DFT results

compound & symmetry & system & functional & volume [Å^3/atom] & experiment \\
\hline
tetragonal LaAu$_4$In$_3$ & P4/mmm & - & HISS & 24 & - \\
HfZr3Ti3In & P3m1 & - & r2SCAN & 21 & - \\
tetragonal MoSi$_2$ & P4/mmm & - & r2SCAN & 16 & MoSi2 (I4/mmm): volume 13.42 Å³/atom (diffraction) \\
monoclinic Zr$_4$Ti$_4$CuAg$_3$ & Cm & +1.5% biaxial strain parallel to (010) & PET-OMat-S (machine-learned potential) & 19 & - \\